SnCSi₆ (space group P4̄2m); LAK; calculated Eg^dir: 0.395 eV
BaPbTi2O6 (space group P4/mmm), on the lattice of BaPbZr2O6; r²SCAN; mean distance to the closest neighbouring atom: 2.251 Å; average Ti-site bond length (6 nearest neighbors): 2.092 Å
Au2CuInSn (space group P3m1), -4.5% biaxial strain in the (11-20) plane; r²SCAN; a: 4.473 Å; length of lattice vector c: 5.334 Å; ρ: 11.78 g/cm^3; mean distance to the closest neighbouring atom: 2.663 Å; shortest bond length from In to its first coordination sphere: 2.675 Å; largest In–ligand distance in the first coordination shell: 3.436 Å
ZrSi₃C₂Ge₂ (space group Amm2); r²SCAN; volume per atom: 16 Å³/atom
Nb₃WO₈ (space group Cmmm), at 6 GPa; r²SCAN; volume per atom: 11 Å³/atom
Ni₂CuSn (space group Amm2), at 6 GPa; GGA-PBE; a: 4.249 Å; b: 5.286 Å; length of lattice vector c: 9.230 Å; ρ: 9.601 g/cm^3; mean distance to the closest neighbouring atom: 2.551 Å; shortest bond length from Cu to its first coordination sphere: 2.464 Å
Sn₂N (space group I4₁/amd); GGA-PBEsol; formation energy per atom: 0.3 eV per atom
WO3 (space group P4/nmm); PET-OMAD-S (machine-learned potential); volume per atom: 14 Å³/atom; vs lab value: volume = 13.83 Å³/atom (diffraction)